{"compound": "GaBNAs", "space_group": "P-6m2", "method": "r2SCAN+D3(BJ)", "electron band mass [m₀]": 0.10}
{"compound": "Mg3PtZn3Ge2", "space_group": "P-62m", "method": "optB88-vdW", "formation enthalpy [eV per atom]": -0.37}
{"compound": "ordered Ga₀.₇₅Al₀.₂₅P", "space_group": "Amm2, orthorhombic", "method": "r²SCAN", "mean atomic volume [Å^3/atom]": 20.3}
{"compound": "Ba2PdPtTe2", "space_group": "Pc", "method": "SevenNet-l3i5 (machine-learned potential)", "aggregate shear-wave velocity VS [km/s]": 1.625, "θD from the mean sound velocity [K]": 174.7}
{"compound": "InGaAl2Sb3As", "space_group": "Cm", "method": "HSE", "mean atomic volume [Å^3/atom]": 28.9}
{"compound": "ordered Ta₀.₇₅Nb₀.₂₅S₂", "space_group": "R3̄m, rhombohedral", "method": "HSE06+D3(BJ)", "calculated electronic band gap [eV]": 0.00}
{"compound": "Ba2Ag", "space_group": "I4/mcm", "method": "rev-vdW-DF2", "N(E) within ~0.2 eV of EF [states/eV per atom]": 1.224}
{"compound": "RbKS", "space_group": "P4₂/mmc, tetragonal", "method": "evGW0@PBEsol", "calculated lowest direct bandgap [eV]": 3.941}
{"compound": "ZrTiS4", "space_group": "P-3m1", "system": "-2.25% biaxial strain in the (0001) plane, other dimensions held", "method": "r2SCAN+rVV10", "E_strained − E_unstrained [meV/atom]": 12.91, "average in-plane normal stress (+ tensile, − compressive) [GPa]": -4.423}
{"compound": "Hf₂Ta₂Al₃", "space_group": "P6/mmm, hexagonal", "method": "PET-OMat-S (machine-learned potential)", "GH [GPa]": 88.95, "polycrystalline Young's modulus (Hill) [GPa]": 220.3, "C11 [GPa]": 277.1, "C12 [GPa]": 88.64, "C13 [GPa]": 73.91, "C33 [GPa]": 240.7}
{"compound": "GaInNAs", "space_group": "Pmn2₁, orthorhombic", "system": "(001) biaxial strain, ε = -1%", "method": "MS1", "mean atomic volume [Å^3/atom]": 18.8}
{"compound": "LaInO₃", "space_group": "P6₃/mmc, hexagonal", "system": "-1% [112̄0] uniaxial strain", "method": "MACE-MPA-0+D3(BJ) (machine-learned potential)", "mean atomic volume [Å^3/atom]": 15.8, "measured": "unstrained LaInO3 (Pnma): volume = 13.97 Å³/atom (295 K, diffraction)"}
{"compound": "Pb₃SnTe₄", "space_group": "P4/mmm, tetragonal", "method": "mBEEF", "mean atomic volume [Å^3/atom]": 33.7}
{"compound": "ordered MgSiP₀.₅As₁.₅", "space_group": "C2, monoclinic", "method": "GGA-PBEsol", "electron band mass [m₀]": 0.34}
{"compound": "MgLu₃O", "space_group": "Pmmm, orthorhombic", "method": "HSE", "bulk modulus B0 [GPa]": 67}
{"compound": "Te₂Se", "space_group": "P6₃mc, hexagonal", "system": "uniaxial strain ∥ [11̄00]: +3%, transverse dimensions constant", "method": "HSE06+D3", "calculated lowest direct bandgap [eV]": 0.869, "E_strained − E_unstrained [meV/atom]": 5.313, "uniaxial stress σ (positive in tension) [GPa]": 1.847}
{"compound": "ordered BeZn₀.₅Hg₀.₅S₂", "space_group": "P4̄2m, tetragonal", "system": "(001) biaxial strain, ε = +1%", "method": "PET-OMAD-S (machine-learned potential)", "mean atomic volume [Å^3/atom]": 18.0}
{"compound": "CsCoO₂", "space_group": "P4/nmm, tetragonal", "method": "r2SCAN+SOC", "remark": "not the ground state", "highest spin magnetic moment among all atomic sites [μ_B]": 2.946, "maximum absolute site-resolved orbital moment m_orb [μ_B]": 0.078, "measured": "CsCoO2 (Cmce): ordered moment = 2.628 μB (for Co, 300 K, neutron powder diffraction)"}
{"compound": "Sc₃Bi₂", "space_group": "R3̄m, rhombohedral", "method": "r²SCAN", "lowest zone-center optical phonon frequency (negative if imaginary) [cm-1]": 39.00}
{"compound": "ordered RhAsSe₀.₅S₀.₅", "space_group": "P2₁, monoclinic", "method": "GGA-PBEsol", "calculated electronic band gap [eV]": 0.97}
{"compound": "SrScAgTe₃", "space_group": "Cmcm, orthorhombic", "method": "r2SCANh", "calculated lowest direct bandgap [eV]": 1.420}
{"compound": "ZrPbTe", "space_group": "P4/nmm, tetragonal", "system": "at the lattice parameters of ZrGeTe", "method": "MS0", "calculated electronic band gap [eV]": 0.00}
{"compound": "MnHfF₆", "space_group": "R3̄, rhombohedral", "method": "GGA-PBEsol", "bulk modulus B0 [GPa]": 19}
{"compound": "ordered In₀.₇₅Al₀.₂₅P₀.₅As₀.₅", "space_group": "R3m, rhombohedral", "method": "GGA-PBEsol", "remark": "doubtful", "κL,c(300 K) [W m⁻¹ K⁻¹]": 12.57}